Simulation summary

cesium hexafluoroaurate (space group R-3m, rhombohedral), ε_biax = +1% in the (0001) plane | PET-MAD-S 1.6 (machine-learned potential) (remark: without LO-TO splitting) | highest-frequency Γ mode without LO–TO splitting: 614 cm^-1; vs observed: unstrained CsAuF6 (R-3): highest zone-centre phonon 640 cm⁻¹ (powder, infrared absorption)
chalcostibite copper antimony disulfide, uniaxially strained by +1.2% along [100] | r²SCAN (remark: without LO-TO splitting) | highest-frequency Γ mode without LO–TO splitting: 339 cm^-1; vs observed: CuSbS2 (orthorhombic chalcostibite, Pnma): highest zone-centre phonon 332 cm⁻¹ (film, Raman spectroscopy)
Ba2H2Se (space group P-3m1, trigonal) | BEEF-vdW (remark: without LO-TO splitting) | highest-frequency Γ mode without LO–TO splitting: 733 cm^-1
LuN2Sc (space group Cmmm, orthorhombic) | PET-OMAD-S (machine-learned potential) (remark: without LO-TO splitting) | highest-frequency Γ mode without LO–TO splitting: 531 cm^-1
C15 TiCo2 (space group Fd-3m), +1% biaxial strain in the (110) plane | r²SCAN (remark: without LO-TO splitting) | highest-frequency Γ mode without LO–TO splitting: 374 cm^-1
Mo2Si (space group I4/mcm, tetragonal), [100], [001] shear strain component = +3.6% | HSE (remark: without LO-TO splitting) | highest-frequency Γ mode without LO–TO splitting: 478 cm^-1
AuCu2La (space group P4/mmm, tetragonal) | r²SCAN (remark: without LO-TO splitting) | highest-frequency Γ mode without LO–TO splitting: 144 cm^-1
V2B3 (space group Cmcm), +1% uniaxial strain along [100] | r²SCAN (remark: without LO-TO splitting) | highest-frequency Γ mode without LO–TO splitting: 936 cm^-1
BBaO3Rb (space group C2/m, monoclinic) | SevenNet-0 (machine-learned potential) (remark: without LO-TO splitting) | highest-frequency Γ mode without LO–TO splitting: 1189 cm^-1
HgS5SeZn5 (space group P3m1, trigonal) | PET-MAD-S 1.6 (machine-learned potential) (remark: without LO-TO splitting) | highest-frequency Γ mode without LO–TO splitting: 339 cm^-1
Sc6InGaN8 (space group R3m) | PET-OMat-S+D3(BJ) (machine-learned potential) (remark: without LO-TO splitting) | highest-frequency Γ mode without LO–TO splitting: 654 cm^-1
IrRh3 (space group Pm-3m, cubic) | HSE (remark: without LO-TO splitting) | highest-frequency Γ mode without LO–TO splitting: 237 cm^-1
In3Al5P6Sb2 (space group R3m) | PET-MAD-S 1.6 (machine-learned potential) (remark: without LO-TO splitting) | highest-frequency Γ mode without LO–TO splitting: 459 cm^-1
AtNbO2 (space group Cmcm, orthorhombic) | rVV10 (remark: without LO-TO splitting) | highest-frequency Γ mode without LO–TO splitting: 690 cm^-1
gamma-indium monoselenide, ε_biax = -2% in the (0001) plane | r2SCAN+D3(BJ) (remark: without LO-TO splitting) | highest-frequency Γ mode without LO–TO splitting: 237 cm^-1; vs observed: unstrained InSe (gamma (layered), R3m): highest zone-centre phonon 227 cm⁻¹ (Raman)
CuPtTi (space group P63/mmc, hexagonal) | PET-OMAD-S (machine-learned potential) (remark: without LO-TO splitting) | highest-frequency Γ mode without LO–TO splitting: 262 cm^-1